First-principles data

- CsH2SI in Pmma: r²SCAN+rVV10 atomic volume 32.7 Å³ per atom
- BaHgSn2Br8 in P-1: r²SCAN+rVV10 atomic volume 35.9 Å³ per atom
- Ag4Zn3 in I4/mmm: DFT (r2SCAN) atomic volume 15.8 Å³ per atom
- CaMgAg in Pnma: DFT (r2SCAN) atomic volume 24.8 Å³ per atom
- AgAuSn2 in R3m: DFT (r2SCAN) atomic volume 23.6 Å³ per atom
- La4Sn2N in I4/mmm: DFT (r2SCAN) atomic volume 30.4 Å³ per atom
- RbIn5I6 in C2/m: r²SCAN+rVV10 atomic volume 42.1 Å³ per atom
- Sr3Sn2As4 in P21/c: r²SCAN+rVV10 atomic volume 29.5 Å³ per atom
- KNO in C2/m: DFT (r2SCAN) atomic volume 15.6 Å³ per atom
- FrIrO3 in P63/mmc: DFT (r2SCAN) atomic volume 18.9 Å³ per atom
- Ta4GaC2P in P-6m2: DFT (r2SCAN) atomic volume 13.9 Å³ per atom
- Pd2Ga in P63/mmc: DFT (r2SCAN) atomic volume 14.7 Å³ per atom; vs experimental value: Pd2Ga (Pnma): volume = 14.54 Å³/atom (diffraction)